DFT results

Formula	Symmetry	Functional	V/N [Å3/atom]	experiment
Li3S4V	I-42m, tetragonal	DFT (PBE)	20.9	-
O5TeTm4	P-3m1, trigonal	DFT (r2SCAN)	15.2	-
B3 MgSe	-	DFT (r2SCAN)	26.3	-
CCrPd7	I4mm, tetragonal	DFT (PBE)	14.4	-
BaNa2Se4V	P-421c, tetragonal	DFT (r2SCAN)	26.6	-
Na2AgZnF6	P21/c	DFT (r2SCAN)	12.7	-
NaNi2AlO6	Cmcm	r2SCAN+rVV10	10.9	-
AuBiRb2	Cmcm, orthorhombic	DFT (r2SCAN)	39.8	-
Cr5CsS8	C2/m, monoclinic	DFT (r2SCAN)	19.3	volume 18.73 Å³/atom (diffraction)
O4RhSr2	I4/mmm, tetragonal	DFT (r2SCAN)	13.7	-
K3SbSe4	Cmc21	DFT (PBE)	34.2	K3SbSe4 (R3c): volume 31.74 Å³/atom (diffraction)
Hf2Re3Rh	P63/mmc, hexagonal	DFT (r2SCAN)	16.8	-